G0W0@r²SCAN gives rock-salt NaCl (Fm-3m) (on the r2SCAN structure) a computed least direct gap of 8.62 eV. Experiment gives it a band gap of 8.5 eV.